Calculated properties

We ran HSE06 hybrid DFT on ScBiS2 in C2/c and found that its density of states within about 0.2 eV of the Fermi energy is 0.119 states/eV per atom. When UWN4 (uranium tungsten nitride) in #123 (ε_biax = +0.5% in the (001) plane) is calculated with LDA+SOC, the density of states within about 0.2 eV of the Fermi energy is 0.457 states/eV per atom. When Pt3Co (Pm-3m) is measured, the C11 is 297 GPa (L12 ordered (Cu3Au type), single crystal, 300 K, inelastic neutron scattering). When L12-ordered Pt3Co is calculated with r2SCAN meta-GGA, the density of states within about 0.2 eV of the Fermi energy is 0.747 states/eV per atom, the Fermi velocity averaged over the Fermi surface is 4.143 10⁵ m/s, the spin polarisation in the vicinity of the Fermi level is -14.81 %, the polycrystalline shear modulus in the Voigt-Reuss-Hill approximation is 97.97 GPa, the Young's modulus (Voigt–Reuss–Hill average) is 259.2 GPa and the elastic constant C11 is 341.1 GPa. We ran rMS-RPBEl on copper gallium ditelluride in #6 (ε_biax = -0.8% in the (001) plane) and found that its density of states within about 0.2 eV of the Fermi energy is 0.043 states/eV per atom. We ran HSE06 hybrid DFT on MnFe5Cd4 in P4/mmm and found that its density of states within about 0.2 eV of the Fermi energy is 0.418 states/eV per atom, its spin polarisation in the vicinity of the Fermi level is -39.03 % and its maximum site-projected spin moment is 3.232 μ_B. We ran r2SCAN meta-GGA on NbGaO2 (niobium gallium oxide) in #166 and found that its density of states within about 0.2 eV of the Fermi energy is 0.357 states/eV per atom and its Fermi velocity averaged over the Fermi surface is 5.614 10⁵ m/s. We ran r²SCAN-L on BaMoH6 (barium molybdenum hydride) in #166 and found that its density of states within about 0.2 eV of the Fermi energy is 0.142 states/eV per atom, its spin polarisation in the vicinity of the Fermi level is 11.65 % and its maximum site-projected spin moment is 2.218 μ_B. Measurements on unstrained FeB (Pnma) find an ordered moment of 1.1 μB (for Fe, 4 K, magnetisation) and a magnetic anisotropy constant of 0.4 MJ/m³ (an effective constant for the orthorhombic crystal, at room temperature). When iron monoboride in #63 (uniaxial strain ∥ [010]: +0.5%) is calculated with DFT (PBEsol), the density of states within about 0.2 eV of the Fermi energy is 0.815 states/eV per atom, the Fermi velocity averaged over the Fermi surface is 2.494 10⁵ m/s, the spin polarisation in the vicinity of the Fermi level is -53.70 %, the maximum site-projected spin moment is 1.194 μ_B, the MCA energy (positive for easy-axis anisotropy) is 0.029 meV atom⁻¹ and the MAE per unit volume (positive for easy-axis anisotropy) is 0.599 MJ/m³.